{"formula": "NiWO4", "sg": "P2/c, no. 13", "case": "lattice parameters and atomic positions from r2SCAN+U", "xc": "CAM-B3LYP", "theoretical band gap E_g [eV]": 7.03, "experiment": "band gap = 2.97 eV (wolframite)"}
{"formula": "half-Heusler GdPdBi", "xc": "r2SCAN+rVV10", "theoretical band gap E_g [eV]": 0.25, "experiment": "band gap = 0.08 eV (polycrystal, Arrhenius slope of high-temperature resistivity)"}
{"formula": "alpha-CsCl", "xc": "MS2", "formation enthalpy [eV atom⁻¹]": -2.10, "experiment": "formation enthalpy = -443 kJ/mol (CsCl type)"}
{"formula": "URu2Si2", "sg": "I4/mmm", "xc": "BEEF-vdW", "remark": "in its own antiferromagnetic order", "magnetic moment [μB per atom]": 0.00}
{"formula": "perovskite HoCoO3", "xc": "DFT (PBE)", "formation enthalpy [eV atom⁻¹]": -2.30}
{"formula": "orthorhombic BaCO3", "sg": "Pnma, no. 62", "xc": "PET-OMATPES (a learned potential that was trained on r2SCAN), at its own relaxed structure and not DFT's", "average volume per atom [A^3/atom]": 15.2, "experiment": "volume = 15.19 Å³/atom (diffraction)"}
{"formula": "CsCl-type CsBr", "sg": "Pm-3m", "case": "on the r2SCAN+rVV10 structure", "xc": "B3LYP", "theoretical minimum direct band gap [eV]": 6.15, "experiment": "band gap = 7.3 eV (CsCl type, mostly low-temperature values)"}
{"formula": "monoclinic GeP", "sg": "C2/m", "xc": "DFT (r2SCAN)", "theoretical minimum direct band gap [eV]": 1.29, "experiment": "band gap = 0.9 eV"}
{"formula": "RbTbSe2", "sg": "R-3m", "xc": "DFT (PBE)", "remark": "4f levels left out", "theoretical band gap E_g [eV]": 1.94}
{"formula": "lime (CaO)", "case": "geometry optimized with r2SCAN", "xc": "AFQMC", "cohesion energy [eV atom⁻¹]": 5.53, "experiment": "cohesive energy = 5.5 eV per atom (cubic, atomization enthalpy at 298 K, thermochemical cycle)"}
{"formula": "cubic perovskite LiBaF3", "xc": "BLYP", "high-frequency dielectric constant": 2.51}
{"formula": "Ti2SnC MAX phase", "sg": "P63/mmc", "xc": "HSEsol", "average volume per atom [A^3/atom]": 14.4}